DFT results

wurtzite CdTe, (10$\bar{1}$0) slab, 15.9 Å film; DFT-PBEsol; surface formation energy 0.24 J/m²
RuAl$_2$ [No. 164], (10$\bar{1}$0) slab, 4.9 Å film; DFT-PBEsol; density of states within about 0.2 eV of the Fermi energy 0.628 states/eV per atom
Li$_3$InCo$_2$O$_6$ [No. 12]; PBE+U; cell volume per atom 9.3 A^3/atom
Li5Sn2 [R-3m], (0001) surface, 19.8 Å film; DFT-r2SCAN (remark: doubtful: it includes the strain energy of another functional's geometry); surface formation energy 0.78 J/m²
NaAg$_2$ [No. 227], neutral silver-site vacancy, 24-atom cell; DFT-r2SCAN; average outward movement of the atoms coordinating the defect site -0.009 Å; greatest distance moved by any host atom 0.022 Å
PbHfSi$_3$O$_9$ [No. 188]; SevenNet-0 (machine-learned potential); cell volume per atom 14.1 A^3/atom
SrMgO4 [P21/c]; DFT-PBE; cell volume per atom 12.5 A^3/atom
HfZr2CN2 [Immm], (010) surface, 4.6 Å film; WC; density of states within about 0.2 eV of the Fermi energy 0.370 states/eV per atom
ordered Ta$_{0.5}$Nb$_{0.5}$As$_{0.5}$P$_{0.5}$ [No. 44]; DFT-PBEsol; density of states within about 0.2 eV of the Fermi energy 0.161 states/eV per atom; Voigt–Reuss–Hill shear modulus 110.5 GPa; polycrystalline Young's modulus (Hill) 279.2 GPa
Ra [Im-3m], (110) surface, 14.3 Å film; DFT-PBEsol; density of states within about 0.2 eV of the Fermi energy 1.061 states/eV per atom
rocksalt HfN, sulfur replacing nitrogen, 1 in 16; WC (remark: doubtful: it includes the strain energy of another functional's geometry); ΔE$_{sub}$ 3.24 eV
1T-PtSe$_2$, neutral selenium interstitial, 27-atom cell; PBE+D3(BJ); density of states within about 0.4 eV of the Fermi energy 0.383 states/eV per atom
SrFe$_2$As$_2$ [No. 139], (1 0 1) slab, 3.8 Å film; DFT-PBE (remark: doubtful); electron affinity 4.19 eV
Fe$_3$NiB$_2$ [No. 42], (1 1 0) slab, 5.4 Å film; DFT-PBEsol; net magnetic moment μ 1.11 Bohr magnetons per atom
GaSe, sheet; DFT (LDA); ionization potential (IP) 5.88 eV
TeSe [No. 5]; r2SCAN+D3(BJ); average distance between Te and its 2 nearest neighbours 2.612 Å; average distance between Se and its 2 nearest neighbours 2.612 Å
BiSbI$_6$ [No. 146]; MACE-MPA-0+D3(BJ) (machine-learned potential); lowest optical-branch frequency at the BZ center (negative for an imaginary mode) 35.30 cm^-1
HfSiO4 [Cmmm], (010) surface, 12.9 Å film; BLYP (remark: doubtful: it includes the strain energy of another functional's geometry); surface formation energy 0.95 J/m²
orthorhombic tridymite (SiO$_2$) [No. 20]; r2SCAN+D3(BJ); calculated lowest direct bandgap 6.197 eV [lab value: SiO2 (P42/mnm): optical gap = 8.75 eV (single crystal, 290 K, optical absorption threshold)]
ZrAl3 [C2/m], Zn substituting for Al (site 3 of 3), 1 in 24; DFT-PBE; a 5.680 Å; b-axis lattice constant 5.682 Å; length of lattice vector c 9.110 Å; average distance from the dopant site to its 12 nearest neighbors 2.911 Å; volume change per atom -0.045 %
thortveitite-type In2Ge2O7 [C2/m], (110) surface, 5.3 Å film; HSE06@PBE; electron affinity 5.61 eV
FeN, (110) slab, about 9 Å thick, with Ni for the outermost Fe; revPBE; work function 4.74 eV
ordered HfS$_{0.5}$Se$_{1.5}$ [No. 164]; PBE+D3(BJ); E$_f$ -1.42 eV atom⁻¹
PdAg$_2$ [No. 71]; DFT-PBE; E$_f$ -0.05 eV atom⁻¹
ordered Ta$_{0.5}$Nb$_{0.5}$Te$_2$Se$_2$ [No. 3]; PBE+SOC (remark: doubtful: it includes the strain energy of another functional's geometry); energy of mixing ΔE$_{mix}$ (reference states: TaNbTe$_8$ and TaNbSe$_8$, both in space group P422) -6.497 meV/atom
ordered MoS$_{0.25}$Te$_{1.75}$ [No. 6], 2D sheet, 1 layer; PBE+D3(BJ) (remark: doubtful); work function 4.37 eV
Hf3ZrNb4N8 [P-6m2]; PET-MAD-S 1.6 (machine-learned potential); cell volume per atom 11.1 A^3/atom
zinc-blende ZnSe [F-43m], (110) surface, 16.2 Å film; DFT-r2SCAN; electron affinity 3.95 eV [lab value: electron affinity = 4.12 eV ((110) face, photoemission ionisation energy minus band gap)]
CsAlO$_2$ [No. 227], neutral hydrogen at an interstitial site, 32-atom cell; DFT (LDA); greatest distance moved by any host atom 0.400 Å
Ga3As2Sb [I-4m2], (100) surface, 10.3 Å film; DFT-r2SCAN (remark: doubtful: it includes the strain energy of another functional's geometry); surface formation energy 0.64 J/m²
NiP$_2$O$_6$ [No. 162]; DFT-PBEsol (remark: not the ground state); cell volume per atom 8.4 A^3/atom
ordered AlP$_{0.5}$As$_{0.5}$ [No. 8], neutral arsenic-site vacancy (site 3 of 3), 48-atom cell, from the pure elements; DFT-PBEsol; formation enthalpy 3.81 eV